First-principles data

Q: What does HSE06+D3(BJ) give for PtNb2S4Se2 (#12)?
A: The electronic DOS in a window of about ±0.2 eV centered on the Fermi energy is 0.133 states/eV per atom.

Q: What does HSE12 give for neutral Sr on the Na site in NaSrRu2O6 (#26) (40 atoms per supercell)?
A: The total spin magnetic moment of the cell is 19 μB and the maximum site-projected spin moment is 1.547 μB.

Task: estimate the r2SCAN+rVV10 result for ZnTeMoO6 (P21212).
Answer: volume per atom 12.9 Å3/atom
Experimentally, it has a volume of 13.16 Å³/atom (293 K, diffraction).

Task: estimate the rMS-RPBEl result for YbCu4Cd (#216) (remark: doubtful).
Answer: electronic DOS in a window of about ±0.4 eV centered on the Fermi energy 0.483 states/eV per atom

Task: estimate the DFT-PBEsol result for a (1 0 0)-oriented surface of MgSeO3 (#62) (8.8 Å thick).
Answer: calculated energy gap 3.27 eV

Q: What does DFT-PBEsol give for O substituting for N (site 3 of 3) in Ti2HfCN2 (P-3m1) (1 in 16)?
A: The ΔE_sub is -1.41 eV.

Task: estimate the PET-OMat-S (machine-learned potential) result for LaZnRhGe2 (#119).
Answer: wavenumber of the lowest-lying optical phonon at the Brillouin zone centre (negative if imaginary) 60.85 cm⁻¹

Task: estimate the TPSS result for Si on the Ga site (site 4 of 5) in Ga5AlP2As4 (#25) (substituted fraction x = 1/10) (remark: doubtful: it includes the strain energy of another functional's geometry).
Answer: ΔE_sub 1.42 eV

Q: What does PET-MAD-S 1.6 (machine-learned potential) give for Mo4CdGeC2 (#38)?
A: The volume per atom is 14.0 Å3/atom.

Q: What does PET-MAD-S 1.6 (machine-learned potential) give for AgTeCl3F3 (#42)?
A: The E_f is -1.20 eV/atom.

Q: What does DFT-r2SCAN give for a film, in (010) orientation, of GdSi (about 8 Å thick, with zirconium in place of the outermost gadolinium)?
A: The magnetization M is 1.77 Bohr magnetons per atom.

Task: estimate the DFT-PBEsol result for a neutral Ba vacancy (next to 7 Zn) in Ba4AgZn3 (#25) (32-atom supercell, elemental reference states) (remark: doubtful: it relaxed to a cell whose proportions differ from the given one's by over 8%).
Answer: formation enthalpy 1.57 eV